Within DFT (PBEsol), ordered Hf0.5Zr0.5Se2 (R-3m) (+1.5% (0001) biaxial strain) is found to have a volume of 22 Å³/atom.

Within DFT (PBE), AsCu2GeP (P4mm) is found to have a density of 5.616 g/cm³, a mean distance to the nearest neighbour of 2.503 Å, a lattice constant a of 3.643 Å, a lattice constant c of 6.811 Å and a mean distance from the Ge site to its 5 nearest neighbours of 2.690 Å.

Within DFT (PBEsol), Heusler MnPd2Sb (Fm-3m) (ε_[001] = -0.8%, uniaxial) is found to have a net moment of 1.1 μB/atom. Measurements on unstrained MnPd2Sb (Fm-3m) find a saturation moment per atom of 1.1 μB (powder).

CIn4N3 (Pm-3m) was studied in DFT (PBE), where its density of states within about 0.2 eV of the Fermi level equals 0.327 states/eV per atom.

Within PBE+D3(BJ), sphalerite-type cadmium telluride (ε_[111] = +1%, uniaxial) is found to have a calculated band gap of 0.7 eV. Measurements on unstrained CdTe (β, F-43m) find a band gap of 1.44 eV (300 K).

Within PBE+D3(BJ), MoSSe (P63mc) is found to have a lattice constant a of 3.210 Å, a lattice constant c of 12.35 Å, a density of 6.234 g/cm³ and a mean distance to the nearest neighbour of 2.443 Å.

Within PET-OMat-S (machine-learned potential), Mo2O12TeW (P4) (-2.25% (100) biaxial strain) is found to have an energy relative to the unstrained cell of 12.93 meV/atom and a mean in-plane stress, positive in tension of -7.076 GPa.

BiCl2LiS (Cmcm) was studied in r2SCAN meta-GGA, where its mean electron mass equals 0.41 m_e.

Ca2TiGeN4 (I-4) (-2% uniaxial strain along [100]) was studied in DFT (PBEsol), where its calculated band gap equals 2.8 eV.

Y2InGaO6 (P-6m2) (-2% uniaxial strain along [1-100]) was studied in HSE06@PBE, where its calculated band gap equals 3.8 eV.

GaN8Sc5Y2 (P4/mmm) was studied in PET-OMat-S (machine-learned potential) (remark: without LO-TO splitting), where its top optical phonon equals 624 cm-1.

Ge2Sc2Te5 (P-3m1) (-2.25% (0001) biaxial strain) was studied in rev-vdW-DF2, where its strain normal to the (0001) plane equals 1.658 %.

CuGa4Ru (Pmmm) (-0.75% (001) biaxial strain) was studied in DFT-LDA, where its longest distance from Cu to its first shell of neighbours equals 2.526 Å and its strain normal to the (001) plane equals 0.580 %.

AlAs6In5 (Cm) was studied in r2SCAN meta-GGA, where its energy of formation equals -0.4 eV/atom.

cubic double perovskite GaO6SbSr2 was studied in RPBE (remark: doubtful), where its hole mass (harmonic mean over directions) equals 0.995 m_e.

Within PBE0@PBE, a two-dimensional (2D) nanosheet of MgO2Pb (both in-plane lattice constants changed by -1.5%) (remark: doubtful) is found to have an electron affinity of 0.9 eV.

ordered AlP0.25As0.75 (Pmm2) (under biaxial strain of +2.25% in the (001) plane, other dimensions fixed) was studied in HSE06@PBE, where its calculated band gap equals 2.0 eV.

O7ScSi2Y (C2) (under biaxial strain of +3% in the (010) plane, other dimensions fixed) was studied in PBE0, where its calculated band gap equals 7.2 eV.

ordered Sc0.5Al0.5N (P3m1) was studied in DFT (PBEsol), where its calculated smallest direct gap equals 3.217 eV.

Within GW (G₀W₀@PBE), In4P3As (Cm) is found to have a calculated band gap of 0.9 eV.

Within PET-OMat-S (machine-learned potential), IrMn6Pt (P-6m2) is found to have a volume of 12 Å³/atom.

HfO6RuSr2 (I4/m) was studied in r2SCAN meta-GGA, where its density of states within about 0.2 eV of the Fermi level equals 0.267 states/eV per atom, its spin polarisation near the Fermi level equals -100 % and its largest spin moment on one atom equals 1.447 μB.

PtY2Zn (P4/mmm) was studied in DFT (PBE), where its lowest optical phonon at the zone centre (negative if imaginary) equals 81.34 cm⁻¹.

In3Ga3N4As2 (Cm) was studied in DFT (PBEsol), where its volume equals 17 Å³/atom.